Simulation summary

[r2SCAN+U] NiFe2O4 [C2/m]: compression modulus = 194 GPa [measured: NiFe2O4 (Fd-3m): bulk modulus 198.2 GPa (single crystal, from measured single-crystal elastic constants)]
[r²SCAN] Hf3V8Cr [P-4m2]: V/N = 16.1 A^3/atom
[r2SCAN+rVV10] ZrOSe [P213]: V/N = 16.5 A^3/atom
[r²SCAN] CoRh3Zn4 [Im-3m]: compression modulus = 178 GPa
[r2SCAN+rVV10] MgBeSe2 [Pmn21]: calculated direct band gap = 2.22 eV
[r²SCAN] Lu2ZnO4 [Imm2]: theoretical density = 9.14 g cm⁻³, E_hull (compound itself excluded from the hull) = 39 meV/atom, cohesive energy per atom = 6.26 eV per atom
[r2SCAN+U] Ca2V3O8 [C2/m]: V/N = 12.0 A^3/atom
[r2SCAN+rVV10] Ta2NO7 [P-1]: theoretical density = 6.09 g cm⁻³, E_hull (compound itself excluded from the hull) = 38 meV/atom, cohesive energy per atom = 6.37 eV per atom
[r²SCAN] Fe2CoIr3 [Cmmm]: energy lowering from the most stable collinear to a spiral spin structure = 0.0 meV per magnetic atom, spin rotation per unit length along the spiral propagation direction = 0 ° per nm, canting angle from collinear alignment of the spin spiral's closest spins that rotate relative to each other = 0.00 deg, relative reduction in the energy cost of a spin twist due to competing magnetic couplings = 20 %
[r²SCAN] Ag2PdAl [I4/mmm]: theoretical density = 9.14 g cm⁻³, E_hull (compound itself excluded from the hull) = 207 meV/atom, cohesive energy per atom = 3.61 eV per atom, total density of states (TDOS) at EF = 0.32 per eV per atom
[r²SCAN] Pd2InF7 [P-1]: largest local moment = 1.40 μB, saturation magnetization = 0.00 T, lowest energy among non-FM spin configurations, referenced to FM = -46 meV per magnetic atom
[r²SCAN] Zn4HfN4 [P1]: V/N = 11.9 A^3/atom
[r²SCAN] CaSc2Ni [Pmc21]: largest local moment = 0.07 μB, saturation magnetization = 0.01 T, absolute DOS spin polarization at EF = 3 %
[r2SCAN+rVV10] vanadium diselenide (VSe2) [F-43m]: magnetic moment per atom = 0.38 μ_B/atom
[r²SCAN] Ir2OsO6 [P42/mnm]: G-modulus = 112 GPa, modulus of elasticity in tension = 299 GPa
[r2SCAN+U] TiV2O6 [Fdd2]: E_form = -2.71 eV per atom
[r2SCAN+rVV10] YMnTe3 [C2/m] (remark: the magnetic order is undecided): magnetic moment per atom = 0.00 μ_B/atom
[PBEsol+DMFT at 600 K, paramagnetic] Y3RuO7 [C2221]: largest DMFT instantaneous local moment m_inst along the spin quantisation axis = 2.70 μB, largest long-lived local moment along one axis in paramagnetic DMFT = 2.40 μB, DMFT band gap in the paramagnetic phase = 0.5 eV
[r²SCAN] ScFe [Pmc21] (remark: the magnetic order is undecided): largest local moment = 2.49 μB, saturation magnetization = 0.55 T, absolute DOS spin polarization at EF = 7 %, lowest energy among non-FM spin configurations, referenced to FM = 3 meV per magnetic atom
[r²SCAN] Sr4ZnO5 [Pmc21], no spin: theoretical density = 5.25 g cm⁻³, cohesive energy per atom = 4.98 eV per atom
[r2SCAN+rVV10] AgInO(AsO4) [P-1]: theoretical density = 6.15 g cm⁻³, E_hull (compound itself excluded from the hull) = 56 meV/atom, cohesive energy per atom = 4.13 eV per atom, total density of states (TDOS) at EF = 0.10 per eV per atom
[HSE06] K4BeP2 [Fdd2]: calculated band gap = 1.81 eV
[r²SCAN] lithium borocarbide (LiBC) [I41md], (100) face: work function = 3.32 eV
[HSEsol] Cs4Sb2I3Cl9 [P4mm]: calculated band gap = 0.72 eV